{"formula": "cubanite (CuFe2S3)", "sg": "Pnma", "xc": "DFT-PBEsol", "remark": "it relaxed far from the starting structure; in its own antiferromagnetic order", "magnetic moment per atom [μB per atom]": 0.0}
{"formula": "Heusler Pd2TiSn", "xc": "vdW-DF3-opt2", "E_form [eV/atom]": -0.6}
{"formula": "NaNO2", "sg": "Imm2", "xc": "SCAN, Reuss's bound, as under hydrostatic pressure", "bulk modulus K [GPa]": 29, "experiment": "bulk modulus = 21.9 GPa (single crystal, diamond-anvil single-crystal XRD)"}
{"formula": "Ce3Ga3Ge2O10S3", "sg": "P-62c", "xc": "r²SCAN+rVV10", "spin moment at the Ce site [Bohr magnetons]": 0.93}
{"formula": "Ru2Ge3", "sg": "P-4c2", "xc": "r²SCANh", "calculated minimum direct band gap [eV]": 0.85, "experiment": "band gap = 0.34 eV (high-temperature, thermal gap)"}
{"formula": "Mn7SiO12", "sg": "I41/acd", "xc": "r²SCAN+U", "a-axis lattice constant [Å]": 9.469, "unit cell dimension c [Å]": 18.760, "experiment": "a = 9.408, c = 18.668 Å (braunite)"}
{"formula": "alpha-Fe2O3", "sg": "R-3c", "xc": "vdW-DF-cx", "spin moment at the Fe site [Bohr magnetons]": 3.23, "experiment": "ordered moment = 5 μB (α, corundum, for Fe, approximate, neutron diffraction)"}
{"formula": "columbite NiNb2O6", "xc": "PBE+D3", "remark": "D3 may have made this false", "spin moment at the Ni site [Bohr magnetons]": 1.52}
{"formula": "K2FeGe3Se8", "sg": "P21", "xc": "B3LYP", "remark": "it relaxed far from the starting structure", "a-axis lattice constant [Å]": 7.701, "length of lattice vector b [Å]": 13.502, "unit cell dimension c [Å]": 18.314, "crystallographic angle β [degrees]": 98.16}
{"formula": "Sr2YTaO6", "sg": "P21/c", "xc": "DFT-HSE06", "remark": "of the electrons alone, at long wavelengths", "n": 1.96, "birefringence magnitude": 0.00898}
{"formula": "orthorhombic V2O5", "sg": "Pmmn", "xc": "DFT-PBEsol", "E_form [eV/atom]": -2.3, "experiment": "formation enthalpy = -373 kcal/mol (298 K)"}
{"formula": "monazite-(Nd) (NdPO4)", "xc": "DFT-PBE", "polycrystalline shear modulus G [GPa]": 53.8, "polycrystalline Young's modulus E [GPa]": 139, "Poisson coefficient ν in the isotropic approximation": 0.291, "stiffness matrix element C11 [GPa]": 237, "stiffness matrix element C12 [GPa]": 69.4, "stiffness matrix element C13 [GPa]": 74.5, "experiment": "shear modulus = 63 GPa (polycrystal), Young's modulus = 164 GPa (polycrystal)"}
{"formula": "trirutile CoSb2O6", "xc": "DFT-HSE06", "volume [Å^3/atom]": 11, "experiment": "volume = 11.14 Å³/atom (diffraction)"}
{"formula": "YAu3", "sg": "Pmmn", "xc": "revTPSS", "volume [Å^3/atom]": 19}
{"formula": "full-Heusler Fe2VSn", "xc": "HSE06+D3", "spin moment at the Fe site [Bohr magnetons]": 2.63, "spin moment at the V site [Bohr magnetons]": 0.00}
{"formula": "rocksalt MgS", "sg": "Fm-3m", "xc": "MS2", "a-axis lattice constant [Å]": 5.182, "experiment": "a = 5.2 Å (cubic, 298 K)"}
{"formula": "half-Heusler HfPdSn", "sg": "F-43m", "xc": "DFT-PBEsol", "a-axis lattice constant [Å]": 6.279, "experiment": "a = 6.299 Å (diffraction)"}
{"formula": "Li2B4O7", "sg": "I41cd", "xc": "BLYP", "a-axis lattice constant [Å]": 9.614, "unit cell dimension c [Å]": 11.169, "experiment": "a = 9.479, c = 10.29 Å (diomignite, synthetic)"}
{"formula": "CsCl-type CsBr", "sg": "Pm-3m", "xc": "DFT-r2SCAN", "static k value": 7, "experiment": "static permittivity = 6.67"}
{"formula": "ZrSe3", "sg": "P21/m", "xc": "SCAN", "volume [Å^3/atom]": 25, "experiment": "volume = 23.74 Å³/atom (diffraction)"}
{"formula": "ReSi", "sg": "P213", "xc": "BEEF-vdW, with its ensemble's spread", "E_form [eV/atom]": -0.3, "experiment": "formation enthalpy = -52.718 kJ/mol, or -0.2732 eV/atom"}
{"formula": "half-Heusler HfCoSb", "xc": "PBE0", "calculated minimum direct band gap [eV]": 3.18}
{"formula": "Eu", "sg": "Im-3m", "xc": "revPBE", "volume [Å^3/atom]": 45}
{"formula": "Na2ZnSn2S6", "sg": "Fdd2", "xc": "DFT-PBEsol", "calculated minimum direct band gap [eV]": 1.68, "experiment": "band gap = 2.71 eV (orthorhombic)"}
{"formula": "Ba3Ta2Se9", "sg": "P21/c", "xc": "MS2", "E_form [eV/atom]": -1.4}
{"formula": "PtS", "sg": "P42/mmc", "case": "on the r2SCAN structure", "xc": "G0W0 from r²SCAN, plus r²SCAN's shift by spin-orbit coupling", "calculated minimum direct band gap [eV]": 1.37, "experiment": "band gap = 0.64 eV (thermal gap)"}
{"formula": "Ca2Fe2O5", "sg": "Pnma", "xc": "HSEsol", "polycrystalline shear modulus G [GPa]": 64.1, "polycrystalline Young's modulus E [GPa]": 168, "Poisson coefficient ν in the isotropic approximation": 0.309, "stiffness matrix element C11 [GPa]": 224, "stiffness matrix element C12 [GPa]": 99.5, "stiffness matrix element C13 [GPa]": 102}
{"formula": "chalcopyrite CuGaS2", "sg": "I-42d", "xc": "LAK", "a-axis lattice constant [Å]": 5.416, "unit cell dimension c [Å]": 10.634, "experiment": "a = 5.347, c = 10.474 Å (chalcopyrite, 298 K)"}
{"formula": "Li2In2GeS6", "sg": "Cc", "xc": "DFT-HSE06", "volume [Å^3/atom]": 23, "experiment": "volume = 22.29 Å³/atom (296 K, diffraction)"}
{"formula": "Ca3Ga3TaSi2O14", "sg": "P321", "xc": "rVV10", "stiffness matrix element C33 [GPa]": 210, "stiffness matrix element C44 [GPa]": 24.7, "stiffness matrix element C66 [GPa]": 37.5, "experiment": "C33 = 218.3 GPa (4.2 K, ultrasonic pulse-echo), C44 = 39.02 GPa (4.2 K, ultrasonic pulse-echo), C66 = 44.2 GPa (langasite type, single crystal, 298 K, resonance-antiresonance)"}
{"formula": "orthorhombic PdS2", "xc": "optB86b-vdW", "volume [Å^3/atom]": 19, "experiment": "volume = 18.99 Å³/atom (diffraction)"}
{"formula": "B2 LuIr", "sg": "Pm-3m", "xc": "DFT-PBE", "spin moment at the Ir site [Bohr magnetons]": 0.00}